r2SCAN predicts that a (101)-oriented Cd15PbGe8Si8P32 surface (space group P-4, no. 81) has a γ_surf of 0.7 J/m^2.
r2SCAN+U gives MoO(PO4) (space group Cc, no. 9) a volume of 12 Å3/atom. In experiments on it, the volume is 12.23 Å³/atom (300 K, diffraction).
r2SCAN gives Ba2BiGaO6 (space group Fm-3m, no. 225) a shear modulus of 81 GPa and a Young's modulus (Y) of 202 GPa.
r2SCAN+rVV10 predicts that ordered Ba1.5Sr0.5CuScO3Te (space group P4mm, no. 99) has a theoretical bandgap of 1.5 eV.
r2SCAN+rVV10 gives SrIrAl (space group P4/nmm, no. 129) a theoretical bandgap of 0.0 eV.
r2SCAN+rVV10 gives NaLiSb2Se4 (space group Imma) a volume of 24 Å3/atom.
an estimate of Ce³⁺'s light (PBEsol ΔSCF and a learned potential's force constants, scaled to measurement) gives Cs3Gd2I9 (space group P63/mmc, no. 194) an estimated Ce³⁺ 5d→4f emission energy of 2.72 eV.
r2SCAN gives Ca6PtGa2 (space group P-62m, no. 189) a compression modulus of 36 GPa.
r2SCAN gives Ni2ZnGe (space group Fm-3m, no. 225) a mass per unit volume of 8.99 g/cm^3, an energy above the lowest-energy combination of other phases of 49 meV atom⁻¹, a cohesive energy per atom of 3.87 eV atom⁻¹ and a DOS(EF) of 0.44 per eV per atom.
r2SCAN predicts that PdCu3N (space group Pm-3m) has a ΔHf of 0.1 eV atom⁻¹.
a fit to the RPA's screening (on r2SCAN's bands) gives Sc2IF5 (space group Cmmm, no. 65) a range-separation parameter μ of 1.21 Å⁻¹.
r2SCAN predicts that Fe2(TeO3)3 (space group Pnma, no. 62) has a largest atom-resolved magnetic moment of 3.86 Bohr magnetons, a net magnetization of 0.00 T and a magnetic energy difference ΔE = E_other − EFM (lowest-energy other order) of -102.9 meV per magnetic atom. When Fe2(TeO3)3 (phase not stated) is measured, the ordered moment is 4.6 μB (for Fe, helical structure, plane normal along c, neutron diffraction).